Computed values

Within HSE06, CdEuGeSe4 (Ama2) is found to have a heat of formation of -1.0 eV/atom.

La2O2Te (I4/mmm) was studied in r²SCAN, where its heat of formation equals -3.3 eV/atom.

Within HSE06, zircon-type thulium(III) phosphate (remark: the highest polar mode's) is found to have a Γ-point TO mode frequency of 1081 1/cm.

Within rVV10, Reuss's bound, as under hydrostatic pressure, titanite-type CaSi2O5 (C2/c) is found to have a bulk modulus K of 158 GPa. Measurements on it find a bulk modulus of 178.2 GPa (single crystal, single-crystal X-ray diffraction to 5.9 GPa).

goslarite (ZnSO4·7H2O) was studied in rVV10, where its unit-cell parameter a equals 6.710 angstrom, its b equals 11.877 angstrom and its lattice parameter c equals 12.001 angstrom.

B2 thallium monochloride was studied in PET-OMat (a learned potential that was trained on PBE), at its own relaxed structure and not DFT's, where its heat of formation equals -1.0 eV/atom. Measurements on it find a formation enthalpy of -204.9 kJ/mol (298 K).

Within PBE0, layered perovskite lanthanum dititanate (P21) is found to have a high-frequency dielectric constant of 4.69.

argyrodite-type Ag8S6Si (Pna21) was studied in rev-vdW-DF2 (remark: it relaxed far from the starting structure), where its unit-cell parameter a equals 15.044 angstrom, its b equals 7.428 angstrom and its lattice parameter c equals 10.534 angstrom. In experiments on it, a = 15.058, b = 7.436, c = 10.541 Å (298 K, powder XRD, on the paper's own axes).

Within HSE06+D3, caesium triborate (P212121) is found to have a theoretical band gap of 7.3 eV. In experiments on CsB3O5 (P212121), the optical gap is 7.42 eV (absorption edge).

layered LiO2V was studied in r²SCAN, where its longitudinal sound speed equals 7.59 km s⁻¹, its shear wave velocity equals 4.48 km s⁻¹ and its Debye characteristic temperature equals 709 K.

Within optB86b-vdW, wurtz-stannite Cu2MgS4Si is found to have a heat of formation of -0.8 eV/atom.

Within PBE, Ag (Fm-3m) is found to have an elastic stiffness constant C33 of 111 GPa, an elastic stiffness constant C44 of 41.3 GPa and an elastic stiffness constant C66 of 41.3 GPa. Experiment gives Ag (Fm-3m) a C44 of 46 GPa (single crystal, 300 K).

Fe3Si (Fm-3m) was studied in RPBE, where its longitudinal sound speed equals 6.60 km s⁻¹, its shear wave velocity equals 3.42 km s⁻¹ and its Debye characteristic temperature equals 496 K. Measurements on Fe3Si (Fm-3m) find a Debye temperature of 501 K (from elastic constants at 0 K).

yttrium hexaboride (Pm-3m) was studied in HSEsol, where its Debye characteristic temperature equals 730 K. In experiments on it, the Debye temperature is 706 K (CaB6-type cubic, single crystal, calorimetric, low-temperature specific heat).

Within r2SCAN+rVV10, La3S4 (I-43d) is found to have a G (polycrystalline average) of 31.2 GPa, a Young's modulus of a randomly oriented polycrystal of 83.2 GPa, an orientation-averaged Poisson's ratio of 0.334, an elastic stiffness constant C11 of 124 GPa, an elastic stiffness constant C12 of 63.4 GPa and an elastic stiffness constant C13 of 63.4 GPa.

Within PBE0, ZrO2 (P42/nmc) is found to have a heat of formation of -3.6 eV/atom. In the lab, ZrO2 (phase not stated) shows a formation enthalpy of -1080 kJ/mol (298 K).

Ag2NbP2S8 (Pnma) was studied in MS2, where its average volume per atom equals 22 Å^3/atom. When Ag2NbP2S8 (Pnma) is measured, the volume is 20.92 Å³/atom (diffraction).

InP2Se6Tl (P-1) was studied in PBE+D3 (remark: D3 may have made this false), where its heat of formation equals -0.3 eV/atom.

monoclinic copper difluoride was studied in r2SCAN+D3 (remark: in its own antiferromagnetic order), where its magnetic moment equals 0.0 μ_B/atom.

Tl3CuNb2Se12 (P21/c) was studied in revPBE+D3 (remark: D3 may have made this false), where its heat of formation equals -0.4 eV/atom.

Within RPBE, γ-titanium monoaluminide is found to have a heat of formation of -0.4 eV/atom. In the lab, TiAl (P4/mmm) shows a formation enthalpy of -72.7 kJ/mol.

Within HSE06+D3, CdCuO6Se2 (P21/c) is found to have an average volume per atom of 14 Å^3/atom. Measurements on CdCuO6Se2 (P21/c) find a volume of 14.13 Å³/atom (293 K, diffraction).

Within r²SCAN, scheelite-type calcium molybdenum oxide is found to have a G (polycrystalline average) of 40.5 GPa, an orientation-averaged Poisson's ratio of 0.293, an elastic stiffness constant C11 of 150 GPa, an elastic stiffness constant C12 of 64.7 GPa, an elastic stiffness constant C13 of 49.8 GPa and an elastic stiffness constant C44 of 36.7 GPa. Measurements on it find a shear modulus of 39.9 GPa (powellite, single crystal, 298 K, isotropic average), a Poisson's ratio of 0.29, a C11 of 144.7 GPa (single crystal), a C12 of 66.4 GPa (tetragonal, single crystal, 298 K), a C13 of 47 GPa (powellite, single crystal, 298 K) and a C44 of 36.9 GPa (tetragonal 4/m, single crystal).

natisite-type GeLi2O5Ti (on the r2SCAN structure) was studied in HSE06 (remark: on the structure from r²SCAN, of the electrons alone, at long wavelengths), where its index of refraction (n) equals 1.82 and its Δn equals 0.0564.

Within rVV10, rock-salt strontium monoxide is found to have a bulk modulus K of 90 GPa. When it is measured, the bulk modulus is 91.3 GPa (powder).

1T-platinum disulphide was studied in rev-vdW-DF2, where its unit-cell parameter a equals 3.587 angstrom and its lattice parameter c equals 4.915 angstrom. Experimentally, it has a = 3.54, c = 5.02 Å (CdI2 type (C6)).

CoBr2 (P-3m1) was studied in r2SCAN+D3 (remark: D3 may have made this false), where its unit-cell parameter a equals 3.723 angstrom and its lattice parameter c equals 6.087 angstrom. In the lab, CoBr2 (P-3m1) shows a = 3.69 Å.

BiTaO4 (Pnna) was studied in HSE06, where its unit-cell parameter a equals 5.658 angstrom, its b equals 11.811 angstrom and its lattice parameter c equals 4.988 angstrom. As measured, it has a = 5.638, b = 11.773, c = 4.961 Å (diffraction, on the paper's own axes).

Within r²SCAN, Bi2Ge3O9 (P63/m) is found to have an average volume per atom of 15 Å^3/atom. In experiments on Bi2Ge3O9 (P63/m), the volume is 14.86 Å³/atom (diffraction).

hexagonal tantalum diboride was studied in r²SCAN, where its bulk modulus K equals 317 GPa. In the lab, it shows a bulk modulus of 336.3 GPa (AlB2-type hexagonal, powder, equation of state from high-pressure X-ray diffraction).

spinel ZnGa2O4 (Fd-3m) was studied in PBE+D3, where its high-frequency dielectric constant equals 4.24. Experimentally, it has an electronic permittivity of 3.78 (single crystal, infrared ellipsometry).

Within r2SCAN+rVV10, FeB-type PtY is found to have a cohesive energy per atom of 6.55 eV/atom.